{"formula": "hafnon (hafnium orthosilicate)", "case": "+0.5% strain applied along the [001] axis", "xc": "MACE-MPA-0 (machine-learned potential)", "volume per atom [A^3/atom]": 11.0, "measured": "unstrained HfSiO4 (I41/amd): volume = 10.73 Å³/atom (diffraction)"}
{"formula": "AsFeTa", "sg": "P-62m", "xc": "HSE", "remark": "doubtful: it relaxed to a cell whose proportions differ from the given one's by over 8%", "volume per atom [A^3/atom]": 14.5}
{"formula": "Li3CdIr4Rh4Al4", "sg": "P-43m", "xc": "SOGGA", "volume per atom [A^3/atom]": 13.1}
{"formula": "aluminium telluride", "sg": "C2/c", "xc": "GGA-PBEsol", "volume per atom [A^3/atom]": 26.7}
{"formula": "Na2ScTe4Y", "sg": "P2/m", "xc": "HSE", "volume per atom [A^3/atom]": 30.3}
{"formula": "Se4TiZr3", "sg": "Fdd2", "case": "(100)-plane biaxial strain: -0.8%", "xc": "PET-OMAD-S (machine-learned potential)", "volume per atom [A^3/atom]": 18.5}
{"formula": "BiI2", "sg": "C2/m", "xc": "HSE06+D3(BJ)", "volume per atom [A^3/atom]": 38.3}
{"formula": "C2Hf4InSb", "sg": "P-6m2", "xc": "MACE-MPA-0 (machine-learned potential)", "volume per atom [A^3/atom]": 17.6}
{"formula": "CMoSi2TiY2", "sg": "Cm", "case": "Cm-ordered, unlike-pair fraction 33%", "xc": "r²SCAN", "volume per atom [A^3/atom]": 17.9}
{"formula": "Au2CaGe2Sc", "sg": "P-3m1", "xc": "r²SCAN", "volume per atom [A^3/atom]": 20.3}
{"formula": "CTi2Zr", "sg": "P63/mmc", "xc": "HSE", "volume per atom [A^3/atom]": 15.5}
{"formula": "MoPd5", "sg": "P-62m", "xc": "HISS", "volume per atom [A^3/atom]": 14.6}